| Crystal | Space group | Case | experiment | Functional | Remark | Result |
|---|---|---|---|---|---|---|
| BeHgZn3S3Te2 | Cm | - | - | MACE-MPA-0+D3(BJ) (machine-learned potential) | - | formation energy -0.5 eV/atom |
| MgV3N | Pm-3m | - | - | N12 | - | lowest optical phonon at the zone centre (negative if imaginary) 107.8 cm⁻¹ |
| PSe2S3F | P1 | - | - | rVV10 | - | density 2.955 g/cm³; mean distance to the nearest neighbour 2.024 Å; lattice constant a 4.412 Å; lattice constant b 4.743 Å; lattice constant c 8.549 Å; mean distance from the P site to its first shell of neighbours 1.663 Å |
| Ta3Ru2In3 | P-62m | - | - | WC | - | calculated band gap 0.0 eV |
| Ba3HfSn2O9 | P-3m1 | - | - | DFT (r2SCAN) | - | lattice constant a 5.862 Å; lattice constant c 7.181 Å; density 7.551 g/cm³; mean distance to the nearest neighbour 2.239 Å |
| Sr3Sc2O5S | P4/mmm | - | - | N12 | doubtful | hole mass (harmonic mean over directions) 1.020 m_e |
| MgGa2SnAs4 | I-42m | - | - | EV93 | - | calculated smallest direct gap 0.846 eV |
| chalcopyrite cadmium germanium arsenide | - | -3% strain applied along the [110] axis | CdGeAs2 (I-42d): highest zone-centre phonon 274 cm⁻¹ (at room temperature, by Raman scattering, on a slice of an ingot) | MACE-MPA-0+D3(BJ) (machine-learned potential) | without LO-TO splitting | highest zone-center phonon 253 cm-1 |
| calcium zirconium oxide (CaZrO3) | R-3 | - | - | DFT (LDA) | - | electron effective mass 1.79 m_e |
| FeSi-type PdAl | - | (001) biaxial strain, ε = +1% | - | DFT (r2SCAN) | - | lowest optical phonon at the zone centre (negative if imaginary) 126.1 cm⁻¹ |
| VGaF6 | R-3 | (0001) biaxial strain, ε = +2.25% | - | DFT (PBEsol) | doubtful: the gap is so narrow that the bands may be crossed or inverted | calculated band gap 0.1 eV |
| CuGePSe | R3m | - | - | MS2 | - | density of states within about 0.2 eV of the Fermi level 0.129 states/eV per atom |
| CsLiSnBr5Cl | P1 | - | - | r2SCAN+D3(BJ) | - | volume 36 Å³/atom |
| Cu3Sc3SiSe8 | P-4 | - | - | hybrid DFT (HSE06) | without LO-TO splitting | highest zone-center phonon 423 cm-1 |
| In7AlP8 | F-43m | - | - | DFT (r2SCAN) | without LO-TO splitting | highest zone-center phonon 376 cm-1 |
| ordered PbS0.5Se0.25Te0.25 | P4mm | +4.5% [100] uniaxial strain, lateral dimensions fixed | - | WC | - | calculated band gap 0.2 eV |